Computed values

Crystal & Symmetry & System & Theory & Volume [Å³ per atom] & measured \\
\hline
Li2AgBi & P4/mmm, tetragonal & P4/mmm order with 33% unlike pairs & PET-OMAD-S (machine-learned potential) & 18.6 & Li2AgBi (F-43m): volume 19.10 Å³/atom (diffraction) \\
cubic barium titanate & Pm-3m, cubic & +2% biaxial strain in the (001) plane & MACE-MPA-0 (machine-learned potential) & 13.4 & unstrained BaTiO3 (Pm-3m): volume 12.87 Å³/atom (diffraction) \\